DFT results

Ti3C2N in P-3m1, trigonal ([1-100] axis strained uniaxially by +0.8%) was studied in r2SCAN, where its lattice constant a equals 3.053 Å, its lattice constant c equals 7.440 Å, its density equals 5.047 g/cm³, its mean distance to the nearest neighbour equals 2.134 Å, its shortest distance from N to its first shell of neighbours equals 2.160 Å and its longest distance from N to its first shell of neighbours equals 2.175 Å.
Within HSE06, AgLiS in Cmme, orthorhombic is found to have a lattice constant a of 6.015 Å, a lattice constant b of 6.468 Å, a lattice constant c of 5.972 Å, a density of 4.199 g/cm³ and a mean distance to the nearest neighbour of 2.421 Å.
Al2RhRu3Ti2 in I-4m2, tetragonal was studied in r2SCAN, where its lattice constant a equals 4.270 Å, its lattice constant c equals 12.13 Å, its density equals 8.348 g/cm³ and its mean distance to the nearest neighbour equals 2.610 Å.
Within r2SCAN, Co2CaSi2 in I4/mmm, tetragonal ([110] axis strained uniaxially by +3%) is found to have a lattice constant a of 3.918 Å, a lattice constant c of 9.785 Å, a density of 4.736 g/cm³, a mean distance to the nearest neighbour of 2.416 Å, a shortest distance from Co to its first shell of neighbours of 2.263 Å and a longest distance from Co to its first shell of neighbours of 2.263 Å. Measurements on unstrained Co2CaSi2 (I4/mmm) find a = 3.92, c = 9.92 Å.
Within r2SCAN, Ba2SeH2 in P-3m1, trigonal (pressure: 4 GPa) is found to have a lattice constant a of 4.427 Å, a lattice constant c of 7.315 Å, a density of 4.757 g/cm³, a mean distance to the nearest neighbour of 2.739 Å, a shortest distance from Ba to its first shell of neighbours of 2.625 Å and a longest distance from Ba to its first shell of neighbours of 2.696 Å.
HfZrSe3Te in P3m1 (-2.25% uniaxial strain along [1-100]) was studied in r2SCAN+D3(BJ), where its lattice constant a equals 3.752 Å, its lattice constant c equals 12.79 Å, its density equals 6.664 g/cm³, its mean distance to the nearest neighbour equals 2.695 Å, its shortest distance from Se to its first shell of neighbours equals 2.656 Å and its longest distance from Se to its first shell of neighbours equals 2.682 Å.
Zn2MgBeS4 in P-42m, tetragonal was studied in r2SCAN, where its lattice constant a equals 5.361 Å, its lattice constant c equals 5.261 Å, its density equals 3.211 g/cm³, its mean distance to the nearest neighbour equals 2.232 Å, its shortest distance from S to its first shell of neighbours equals 2.153 Å and its longest distance from S to its first shell of neighbours equals 2.409 Å.
RhLiNa2H6 in P-3m1, trigonal was studied in r2SCAN, where its lattice constant a equals 5.184 Å, its lattice constant c equals 4.948 Å, its density equals 2.334 g/cm³, its mean distance to the nearest neighbour equals 1.839 Å and its mean distance from Na to its 9 nearest neighbours equals 2.535 Å.
Al4NAs3 in Amm2, orthorhombic was studied in r2SCAN, where its lattice constant a equals 3.783 Å, its lattice constant b equals 7.604 Å, its lattice constant c equals 10.66 Å, its density equals 3.754 g/cm³, its mean distance to the nearest neighbour equals 2.189 Å and its shortest distance from N to its first shell of neighbours equals 1.972 Å.
Within r2SCAN, VNbTaN3 in P-6, hexagonal is found to have a lattice constant a of 5.111 Å, a lattice constant c of 2.825 Å, a density of 9.529 g/cm³ and a mean distance to the nearest neighbour of 2.058 Å.
Within r2SCAN+D3(BJ), SnS2 in R-3m, rhombohedral ([1-100] axis strained uniaxially by +3%) is found to have a lattice constant a of 3.736 Å, a lattice constant c of 53.10 Å, a density of 4.336 g/cm³, a mean distance to the nearest neighbour of 2.565 Å, a shortest distance from S to its first shell of neighbours of 2.565 Å and a longest distance from S to its first shell of neighbours of 2.614 Å. When unstrained SnS2 (hexagonal, P-3m1) is measured, the density is 4.5 g/cm³. When unstrained SnS2 (rhombohedral R-3m) is measured, a = 3.64, c = 53 Å.
Within r2SCAN, Sn2Al3ZnCa3 in P-62m, hexagonal is found to have a lattice constant a of 7.313 Å, a lattice constant c of 4.512 Å, a density of 4.005 g/cm³ and a mean distance to the nearest neighbour of 2.886 Å.
K2TiRuO6 in Amm2 was studied in r2SCAN, where its lattice constant a equals 3.742 Å, its lattice constant b equals 7.139 Å, its lattice constant c equals 10.67 Å, its density equals 3.764 g/cm³ and its mean distance to the nearest neighbour equals 1.983 Å.
AgNO3 in R-3c, rhombohedral was studied in r2SCAN, where its lattice constant a equals 5.157 Å, its lattice constant c equals 17.04 Å, its density equals 4.312 g/cm³, its mean distance to the nearest neighbour equals 1.494 Å, its shortest distance from O to its first shell of neighbours equals 1.257 Å and its longest distance from O to its first shell of neighbours equals 1.257 Å. Experiment gives it a = 5.203, c = 17.045 Å (calcite type (NaNO3 structure), hexagonal cell, 437 K). Experiment gives AgNO3 (orthorhombic, Pbca) a density of 4352 kg/m³ (293 K).
PtNiNb in C2/c, monoclinic (biaxially strained by +4.5% in the (001) plane) was studied in r2SCAN, where its lattice constant a equals 4.929 Å, its lattice constant b equals 8.553 Å, its lattice constant c equals 4.647 Å, its density equals 12.59 g/cm³, its mean distance to the nearest neighbour equals 2.702 Å and its shortest distance from Pt to its first shell of neighbours equals 2.715 Å.
Within r2SCAN, Zn2CdMgBa2Se6 in C2/m, monoclinic (biaxially strained by -0.8% in the (010) plane) is found to have a lattice constant a of 13.94 Å, a lattice constant b of 4.173 Å, a lattice constant c of 10.61 Å, a density of 5.471 g/cm³, a mean distance to the nearest neighbour of 2.650 Å and a shortest distance from Zn to its first shell of neighbours of 2.429 Å.
AgYCaSrSe4 in P2/m, monoclinic (biaxially strained by +1.6% in the (001) plane) was studied in r2SCAN, where its lattice constant a equals 7.323 Å, its lattice constant b equals 4.277 Å, its lattice constant c equals 7.271 Å, its density equals 4.963 g/cm³, its mean distance to the nearest neighbour equals 2.932 Å and its shortest distance from Se to its first shell of neighbours equals 2.868 Å.
Pb3Mg2S5 in R-3m, rhombohedral ([1-100] axis strained uniaxially by -1%) was studied in r2SCAN, where its lattice constant a equals 3.953 Å, its lattice constant c equals 50.34 Å, its density equals 6.035 g/cm³, its mean distance to the nearest neighbour equals 2.797 Å, its shortest distance from S to its first shell of neighbours equals 2.659 Å and its longest distance from S to its first shell of neighbours equals 2.969 Å.
Mg2GeSe4 in Fd-3m, cubic (pressure: 1.5 GPa) was studied in r2SCAN, where its lattice constant a equals 10.80 Å, its density equals 4.604 g/cm³, its mean distance to the nearest neighbour equals 2.472 Å, its shortest distance from Ge to its first shell of neighbours equals 2.392 Å, its longest distance from Ge to its first shell of neighbours equals 2.392 Å and its change in volume equals -2.306 %.
tetragonal SiS2 was studied in r2SCAN, where its lattice constant a equals 5.543 Å, its lattice constant c equals 8.697 Å, its density equals 2.292 g/cm³ and its mean distance to the nearest neighbour equals 2.136 Å. In the lab, it shows a = 5.42, c = 8.718 Å (X-ray diffraction). In the lab, SiS2 (orthorhombic, Ibam) shows a density of 2.02 g/cm³.
In7P2As4Sb in R3m was studied in r2SCAN, where its lattice constant a equals 4.323 Å, its lattice constant c equals 74.24 Å, its density equals 5.335 g/cm³ and its mean distance to the nearest neighbour equals 2.623 Å.
cubic spinel In2CdO4 was studied in r2SCAN, where its lattice constant a equals 9.201 Å, its density equals 6.925 g/cm³, its mean distance to the nearest neighbour equals 2.188 Å, its shortest distance from O to its first shell of neighbours equals 2.186 Å and its longest distance from O to its first shell of neighbours equals 2.201 Å. As measured, it has a = 9.115 Å (spinel) and a density of 6.92 g/cm³ (spinel, powder).
Zn2Pt2YSr in P-3m1, trigonal was studied in r2SCAN, where its lattice constant a equals 4.399 Å, its lattice constant c equals 7.789 Å, its density equals 8.870 g/cm³ and its mean distance to the nearest neighbour equals 2.756 Å.
Within r2SCAN, Pt2Nb5Ta3 in Amm2, orthorhombic is found to have a lattice constant a of 3.531 Å, a lattice constant b of 4.382 Å, a lattice constant c of 22.51 Å, a density of 13.33 g/cm³, a mean distance to the nearest neighbour of 2.776 Å and a shortest distance from Pt to its first shell of neighbours of 2.737 Å.
Within r2SCAN, CuIn3P2S2 in P-4m2 is found to have a lattice constant a of 4.082 Å, a lattice constant c of 11.26 Å, a density of 4.725 g/cm³ and a mean distance to the nearest neighbour of 2.458 Å.
TaAsO in P21/c, monoclinic was studied in PBEsol, where its lattice constant a equals 6.095 Å, its lattice constant b equals 5.636 Å, its lattice constant c equals 5.376 Å, its density equals 9.924 g/cm³, its mean distance to the nearest neighbour equals 2.207 Å and its β of the conventional cell equals 99.83 °.
Within r2SCAN, GaInSb2 in P-4m2, tetragonal is found to have a lattice constant a of 4.483 Å, a lattice constant c of 12.71 Å, a density of 5.564 g/cm³, a mean distance to the nearest neighbour of 2.732 Å, a shortest distance from Sb to its first shell of neighbours of 2.685 Å and a longest distance from Sb to its first shell of neighbours of 2.814 Å.
Within r2SCAN, Zn2MnBa2As2O2 in I4/mmm, tetragonal (biaxially strained by -0.5% in the (001) plane) is found to have a lattice constant a of 4.201 Å, a lattice constant c of 19.58 Å, a density of 6.170 g/cm³, a mean distance to the nearest neighbour of 2.452 Å, a shortest distance from Mn to its first shell of neighbours of 2.101 Å and a longest distance from Mn to its first shell of neighbours of 2.101 Å. In experiments on unstrained Zn2MnBa2As2O2 (I4/mmm), a = 4.243, c = 19.509 Å (295 K, powder neutron diffraction).
Within r2SCAN, SnZnP2 in P-4m2, tetragonal (pressure: 2 GPa) is found to have a lattice constant a of 3.970 Å, a lattice constant c of 5.581 Å, a density of 4.646 g/cm³, a mean distance to the nearest neighbour of 2.391 Å, a shortest distance from Sn to its first shell of neighbours of 2.504 Å and a longest distance from Sn to its first shell of neighbours of 2.504 Å. Measurements on SnZnP2 (chalcopyrite, I-42d) at ambient pressure find a density of 4.527 g/cm³ (X-ray).
Within r2SCAN, AlZn3 in C2/m, monoclinic (biaxially strained by -1% in the (010) plane) is found to have a lattice constant a of 8.687 Å, a lattice constant c of 4.666 Å, a mean distance to the nearest neighbour of 2.606 Å and a shortest distance from Zn to its first shell of neighbours of 2.601 Å.
Within HSE06, SnNiO3 in R-3, rhombohedral ([11-20] axis strained uniaxially by -0.75%) is found to have a lattice constant a of 5.247 Å, a lattice constant c of 14.01 Å, a density of 6.760 g/cm³, a mean distance to the nearest neighbour of 2.028 Å, a shortest distance from Ni to its first shell of neighbours of 2.055 Å and a longest distance from Ni to its first shell of neighbours of 2.150 Å.
Within r2SCAN, Zn2STe in P3m1, trigonal ([0001] axis strained uniaxially by -1.5%) is found to have a lattice constant a of 4.082 Å, a lattice constant c of 6.586 Å, a density of 5.075 g/cm³, a mean distance to the nearest neighbour of 2.409 Å, a shortest distance from S to its first shell of neighbours of 2.315 Å and a longest distance from S to its first shell of neighbours of 2.438 Å.